Computed values

Mg2Zn3O5 (space group Cm) by DFT (PBEsol) => formation energy from the elements -1.97 eV atom⁻¹
trigonal CuCo (space group P3̄m1, no. 164) by RPBE (remark: doubtful: it includes the strain energy of another functional's geometry) => formation energy from the elements 0.07 eV atom⁻¹
trigonal Ru₃AlHf₂ (space group P3̄m1, no. 164) by DFT (r2SCAN) => formation energy from the elements -0.88 eV atom⁻¹
hexagonal MoZrN₂ (space group P6̄m2, no. 187) by MACE-MPA-0 (machine-learned potential) (remark: doubtful: it relaxed to a cell whose proportions differ from the given one's by over 8%) => formation energy from the elements -0.87 eV atom⁻¹
zinc-blende ZnTe by DFT (LDA) (remark: doubtful: it includes the strain energy of another functional's geometry) => formation energy from the elements -0.35 eV atom⁻¹ [measured: formation enthalpy = -119 kJ/mol (at 298 K)]
HfZr3C4 (space group Pm-3m) by DFT (PBEsol) => formation energy from the elements -0.96 eV atom⁻¹
tetragonal CdAs₂ (space group I4₁22, no. 98) by PET-OMAD-S (machine-learned potential) => formation energy from the elements -0.04 eV atom⁻¹ [measured: formation enthalpy = -4.2 kcal/mol (298 K)]
thortveitite-type Cd₂As₂O₇ (space group C2/m, no. 12) by DFT (LDA) (remark: doubtful: it includes the strain energy of another functional's geometry) => formation energy from the elements -1.43 eV atom⁻¹
monoclinic Ag₂Co₂Si₃Ge (space group Pm, no. 6) by DFT (PBE) (remark: doubtful: it includes the strain energy of another functional's geometry) => formation energy from the elements -0.06 eV atom⁻¹
hexagonal GaLiGe (space group P6₃mc, no. 186) by DFT (PBEsol) => formation energy from the elements -0.28 eV atom⁻¹
cubic Hf₃N₄ (space group I4̄3d, no. 220) by DFT (r2SCAN) => formation energy from the elements -1.67 eV atom⁻¹
monoclinic Zn₅HgTe₆ (space group Cm, no. 8) by SevenNet-0 (machine-learned potential) => formation energy from the elements -0.44 eV atom⁻¹
monoclinic Sn₂S₃Se (space group P2₁/m, no. 11), two-dimensional crystal, number of layers: 1 by rev-vdW-DF2 => formation energy from the elements -0.39 eV atom⁻¹
rhombohedral Al₅As₄Sb (space group R3m, no. 160) by DFT (LDA) (remark: doubtful: it includes the strain energy of another functional's geometry) => formation energy from the elements -0.38 eV atom⁻¹
trigonal TiSiC₂ (space group P3m1, no. 156) by DFT (PBE) => formation energy from the elements -0.14 eV atom⁻¹
orthorhombic Sr₂OI₂ (space group Ibam, no. 72) by PBE+D3 (remark: doubtful: it includes the strain energy of another functional's geometry) => formation energy from the elements -2.35 eV atom⁻¹
perovskite TiYO₃ (space group Pnma, no. 62) by DFT (PBE) => formation energy from the elements -3.20 eV atom⁻¹
orthorhombic SbSeI (space group Pnma, no. 62) by PET-OMat-S+D3(BJ) (machine-learned potential) => formation energy from the elements -0.48 eV atom⁻¹ [measured: formation enthalpy = -77.31 kJ/mol (powder, 298 K, electromotive force)]
triclinic Rb₄B₄Se₉S₃ (space group P1, no. 1) by DFT (PBEsol) => formation energy from the elements -0.60 eV atom⁻¹
orthorhombic TiZrSi₂ (space group Pmn2₁, no. 31) by DFT (PBEsol) => formation energy from the elements -0.92 eV atom⁻¹
Pt6NiPdSi8 (space group Pm) by DFT (PBE) => formation energy from the elements -0.63 eV atom⁻¹
monoclinic SnGeS₂Se₂ (space group Pm, no. 6) by MACE-MPA-0+D3(BJ) (machine-learned potential) => formation energy from the elements -0.35 eV atom⁻¹
tetragonal HfGeSnSiO₈ (space group I4̄m2, no. 119) by DFT (PBEsol) => formation energy from the elements -2.27 eV atom⁻¹
orthorhombic Zn₃MgS₂Se₂ (space group Fmm2, no. 42) by WC (remark: doubtful: it includes the strain energy of another functional's geometry) => formation energy from the elements -0.87 eV atom⁻¹